DFT results

crystal & symmetry & system & method & result & measured \\
\hline
Cu4Mn3O8 & I4/mmm & - & r2SCAN+U & largest atomic magnetic moment 4.24 μ_B; spontaneous magnetization 0.54 T; abs(P(EF)) 18 %; E(lowest non-FM order) − E(FM) 40 meV per magnetic atom & - \\
Mn2MoO6Ta & R3 & - & HSE06 & net magnetic moment μ 0.70 μB per atom & - \\
NiSeSi & Pca21 & - & PBE & net magnetic moment μ 0.00 μB per atom & - \\
Ag3BiCl2S2 & R-3m & - & HSE06 & theoretical smallest valence-to-conduction band separation at the same k-point 2.04 eV & - \\
Cu2GeS3 & Cmc21 & - & HSE06 & theoretical smallest valence-to-conduction band separation at the same k-point 1.50 eV & Cu2GeS3 (Cc): band gap 1.59 eV (exciton photoluminescence) \\
Na3AsF6 & Aem2 & - & the learned potential PET-MAD, at its own relaxed structure and not DFT's & volume after relaxation with a machine learning potential 14.06 Å³ per atom; formation energy from a machine learning potential at its own optimized geometries -2.671 eV atom⁻¹; ΔE_MLIP vs. competing phases (all phases MLIP-relaxed) 25 meV/atom & - \\
AsCaNSr2 & Imma & - & a fit to the RPA's screening (on r2SCAN's bands) & range-separation parameter of the model dielectric function 1.21 Å⁻¹ & - \\
K2NiRuO6 & Fm-3m & - & r2SCAN+rVV10 & formation energy from the elements -1.21 eV atom⁻¹ & - \\
BeCa2N2 & C2/m & - & r2SCAN+rVV10 & calculated density 2.73 g/cm³; signed distance to the hull of all other phases (positive above) 40 meV/atom; cohesive energy of the solid 4.73 eV atom⁻¹ & - \\
ordered Na0.5Li0.5BaF3 & P4/mbm & - & HSE06 & theoretical smallest valence-to-conduction band separation at the same k-point 8.55 eV & - \\
N2OS3U3 & Pmmn & - & r2SCAN+rVV10 & cell volume per atom 15.9 Å³ per atom & - \\
CaF4H2 & Fddd & - & PBE & calculated density 2.52 g/cm³; signed distance to the hull of all other phases (positive above) -73 meV/atom; cohesive energy of the solid 4.20 eV atom⁻¹ & CaF4H2 (phase not stated): density 2.613 g/cm³ \\
Pa3Ru3Th4 & Pnma & - & r²SCAN & net magnetic moment μ 0.00 μB per atom & - \\
CuFe3O6 & Pc & element: Fe & PBEsol+U+V (U and V by linear response) & largest atomic magnetic moment from PBEsol+U+V 3.79 μ_B & - \\
K2P3 & Fmmm & - & r²SCAN & cell volume per atom 28.7 Å³ per atom & - \\
MnCr5O16 & P21/c & element: Li & r2SCAN+U & average binding energy of interstitial Li 4.62 eV atom⁻¹; average Li intercalation voltage 4.62 V; volumetric swelling on lithium uptake -6.2 %; incorporated Li content x (atoms/f.u.) 2; E_hull of the Li-filled phase (that phase excluded from the hull) 8 meV/atom & - \\